First-principles data

| compound | space group | system | method | remark | result | observed |
|---|---|---|---|---|---|---|
| Sc5MnPd4 | P4/mmm | spins ferromagnetic | WC | - | net spin moment 0.10 μB/atom | - |
| Mn$_{2}$CuAl$_{5}$ | Amm2, orthorhombic | - | AM05 | - | net spin moment 0.51 μB/atom | - |
| Ba2SrZr2SnO9 | P-3m1 | - | mTASK | doubtful | m$_{h}$* (harmonic average over directions) 1.254 m_0 | - |
| dichlorodifluoromethane | Fdd2, orthorhombic | - | PBEsol+D3(BJ) | - | calculated E$_{gap}$ 5.60 eV | - |
| BaScAuSe3 | P21/m | - | r2SCAN meta-GGA | - | unit-cell edge length a 8.316 Å; unit-cell parameter b 4.117 Å; lattice parameter c 9.488 Å; ρ$_{calc}$ 6.589 g/cm^3; mean NN distance 2.762 Å; lattice parameter β (conventional cell) 107.0 degrees | - |
| 1T'-tantalum ditelluride | - | -1.5% (100) biaxial strain | rev-vdW-DF2 | - | density of states N(E) averaged over approximately E$_{F}$ ± 0.2 eV 0.365 states/eV per atom; strain-induced change in total energy 2.875 meV per atom; average in-plane stress (tensile positive) -1.210 GPa | - |
| nitrogen | C222$_{1}$, orthorhombic | - | MS1 | - | median energy of optical transitions 12.46 eV | - |
| InAl3NSb3 | R3m | - | GGA-PBEsol | - | formation energy from the elements 0.00 eV/atom | - |
| C$_{26}$H$_{8}$I$_{2}$F$_{14}$N$_{2}$O$_{4}$ | P$\bar{1}$, triclinic | - | rVV10 | - | lowest zone-center optical phonon frequency (negative if imaginary) 29.22 cm^-1 | - |
| Sc4P3S | Cmmm | - | HSE06 hybrid DFT | - | density of states N(E) averaged over approximately E$_{F}$ ± 0.2 eV 0.177 states/eV per atom | - |
| CaNiO2 | P4/mmm | at 8 GPa | GGA-PBEsol | - | V/N 10.6 Å^3/atom | - |
| Au$_{2}$GeSe$_{3}$ | Cmc2$_{1}$, orthorhombic | -1.5% (100) biaxial strain | r2SCAN+D3(BJ) | - | maximum first-shell Au–neighbour separation r$_{max}$ 2.440 Å; strain perpendicular to the (100) plane 2.822 % | - |
| Fe$_{7}$Ni$_{2}$ | P$\bar{3}$1m, trigonal | - | GGA-PBEsol | doubtful: the cell isn't fully relaxed | net spin moment 0.54 μB/atom | - |
| MgRuIn | Amm2, orthorhombic | -2.4% (001) biaxial strain | HSE06 hybrid DFT | - | strain-induced change in total energy 15.98 meV per atom; average in-plane stress (tensile positive) -6.498 GPa | - |
| C$_{10}$H$_{18}$ | P2$_{1}$/c, monoclinic | at 2 gigapascals | rVV10 | - | V/N 6.5 Å^3/atom | C10H18 (P21/c) at ambient pressure: volume = 8.67 Å³/atom (150 K, diffraction) |
| TaCo$_{2}$Al$_{3}$ | P4/mmm, tetragonal | - | SevenNet-0 (machine-learned potential) | - | V/N 13.5 Å^3/atom | - |
| PdTeI2 | P21/m | +2.25% shear strain between [100] and [010] | r2SCAN+D3(BJ) | - | strain-induced change in total energy 0.760 meV per atom; shear stress 0.359 GPa | - |
| ordered Zn$_{0.5}$Cd$_{0.5}$KF$_{3}$ | P4/mmm, tetragonal | at 3 gigapascals | vdW-DF-cx | - | V/N 14.7 Å^3/atom | - |
| C10H10AuN2S8 | P-1 | - | rev-vdW-DF2 | - | formation energy from the elements 0.00 eV/atom | - |
| VPd$_{3}$ | Pm$\bar{3}$m, cubic | - | GGA-PBEsol | - | net spin moment 0.31 μB/atom | - |
| Hf$_{4}$N$_{3}$ | R$\bar{3}$m, rhombohedral | +3% (0001) biaxial strain | r2SCAN meta-GGA | - | density of states N(E) averaged over approximately E$_{F}$ ± 0.2 eV 0.303 states/eV per atom; strain-induced change in total energy 34.52 meV per atom; average in-plane stress (tensile positive) 13.59 GPa | - |
| InSbF6 | C2/m | +3% uniaxial strain along [100] | r2SCAN meta-GGA | doubtful | m$_{h}$* (harmonic average over directions) 1.265 m_0 | - |
| ZnHg$_{2}$Te$_{3}$ | Cmc2$_{1}$, orthorhombic | - | PET-MAD-S 1.6+D3(BJ) (machine-learned potential) | - | lowest zone-center optical phonon frequency (negative if imaginary) 23.99 cm^-1 | - |
| ordered Pd$_{2}$CuIn$_{0.5}$Ga$_{0.5}$ | I4/mmm, tetragonal | - | GGA-PBEsol | - | V/N 14.3 Å^3/atom | - |
| ZnGa$_{2}$S$_{2}$TeSe | P1, triclinic | -0.8% [001] uniaxial strain | r2SCAN meta-GGA | - | optical absorption threshold at 10 per micron 2.812 eV; power reflection coefficient at 589 nm 25.11 %; n(589 nm) 3.008; k (589 nm) 0.037; n(193 nm) 2.207; k (193 nm) 2.170 | - |
| Zr$_{2}$GaB | R$\bar{3}$m, rhombohedral | -0.5% (11$\bar{2}$0) biaxial strain | r2SCAN meta-GGA | - | density of states N(E) averaged over approximately E$_{F}$ ± 0.2 eV 0.421 states/eV per atom; avg. Fermi velocity v$_{F}$ 5.133 10⁵ m/s; strain-induced change in total energy 0.655 meV per atom; average in-plane stress (tensile positive) -1.119 GPa | - |
| ordered Cs$_{2}$Rb$_{0.5}$K$_{0.5}$As | P$\bar{6}$2m, hexagonal | - | PET-OMat-S (machine-learned potential) | - | V/N 47.6 Å^3/atom | - |
| Si2C3 | C2/m | +1% uniaxial strain along [100] | PBEsol+D3(BJ) | - | m$_{e}$* 0.57 m_0 | - |
| TiMoS3Se | R3m | - | GFN1-xTB (tight binding) | doubtful: it relaxed to a cell whose proportions differ from the given one's by over 8% | second-order elastic constant C$_{33}$ 80.68 GPa; second-order elastic constant C$_{44}$ 1.80 GPa; VRH Poisson's ratio 0.365 | - |
| stannite-type copper zinc silicon sulfide | - | +0.8% (110) biaxial strain | r2SCAN meta-GGA | - | optical absorption threshold at 10 per micron 2.970 eV; power reflection coefficient at 589 nm 23.71 %; n(589 nm) 2.896; k (589 nm) 0.074; n(193 nm) 2.454; k (193 nm) 1.473 | - |
| Li2HPS4 | P1 | - | r2SCAN meta-GGA | - | m$_{h}$* (harmonic average over directions) 1.453 m_0 | - |
| PbHg$_{4}$Te$_{5}$ | I$\bar{4}$m2, tetragonal | - | SCAN | doubtful: it includes the strain energy of another functional's geometry | formation energy from the elements -0.14 eV/atom | - |